Computed values

Within GW (G0W0@r2SCAN), the α-cristobalite SiO2(101) surface (t_film = 4.1 Å) (remark: doubtful) is found to have a calculated smallest direct gap of 10.04 eV. Experiment gives bulk SiO2 (P42/mnm) an optical gap of 8.75 eV (single crystal, 290 K, optical absorption threshold).
Within r2SCAN, a neutral vacant antimony site in Ti10Al3Sb3 (P-62m, #189) (32-atom host supercell) is found to have a mean outward shift of the defect site's first shell of neighbours of -0.080 Å and a largest shift of a host atom of 0.209 Å.